Computed values

tetragonal SrAl₂PbO₆ (No. 121) | PBEsol (remark: doubtful: the gap is so narrow that the bands may be crossed or inverted) | calculated lowest direct band-gap energy E_dir 0.060 eV
tetragonal Sr₂ZrRuO₆ (No. 123) | r²SCAN (remark: doubtful: it includes the strain energy of another functional's geometry) | ΔH_f -2.83 eV per atom
monoclinic HfGe₃Si₂N₈ (No. 6) | PET-MAD-S 1.6 (machine-learned potential) | lowest Γ-point phonon frequency excluding acoustic modes (imaginary reported as negative) 61.61 cm-1
rhombohedral Ca₂SrP₂O₈ (No. 166), +2.4% uniaxial strain along [0001] | PBEsol | volume 11.8 Å3/atom
tetragonal RuIrGeSi (No. 99), +1% biaxial strain in the (001) plane, other dimensions held | PBEsol (remark: without LO-TO splitting) | maximum zone-center phonon frequency (no LO-TO splitting) 381 cm-1
hexagonal LaTiAl₄ (No. 191), +4.5% uniaxial strain along [11-20] | PET-MAD-S 1.6 (machine-learned potential) (remark: without LO-TO splitting) | maximum zone-center phonon frequency (no LO-TO splitting) 356 cm-1
wolframite-type scandium tantalate | PBEsol | volume 11.6 Å3/atom
Sn2ZnSe3 (P-3m1) | PET-OMAD-S (machine-learned potential) | ΔH_f -0.42 eV per atom
trigonal InGa₃Te₂Se₂ (No. 156) | PET-OMat-S+D3(BJ) (machine-learned potential) | elastic tensor component C44 11.19 GPa
orthorhombic FeV₄TaO₁₂ (No. 65) | r²SCAN (remark: not the ground state) | magnetic moment per atom 0.41 μ_B/atom
monoclinic Li₂AuAl₃O₆ (No. 12) | PBE | average electron effective mass 0.70 mₑ
trigonal Sn₄C₃Ge (No. 156) | rev-vdW-DF2 | cell length a 3.712 Å | c 12.75 Å | ρ 6.370 g cm⁻³ | nearest-neighbor distance averaged over all atoms 2.260 Å | minimum first-shell coordination distance d_min of C 2.207 Å | d_max from C to its first coordination shell 2.250 Å
orthorhombic AuTe₂I (No. 51), -1.2% biaxial strain in the (001) plane | r²SCAN | cell length a 12.83 Å | b-axis length 4.045 Å | c 4.866 Å | ρ 7.615 g cm⁻³ | nearest-neighbor distance averaged over all atoms 2.877 Å | minimum first-shell coordination distance d_min of I 3.392 Å [lab value: AuTe2I (Pmma): a = 12.579, b = 4.056, c = 4.741 Å (diffraction, on the paper's own axes)]
hexagonal NbVN₂ (No. 174), +3% biaxial strain in the (0001) plane, other dimensions held | PBE | density of electronic states g(E) within roughly 0.4 eV on either side of the Fermi level 0.211 states/eV per atom
rhombohedral cadmium gallate (CdGa₂O₄) (No. 160) | MACE-MPA-0 (machine-learned potential) (remark: doubtful: the cell is unstable against strain in DFT) | compression modulus 118 GPa
rhombohedral Ta₄C₃ (No. 160) | PBE | volume 12.3 Å3/atom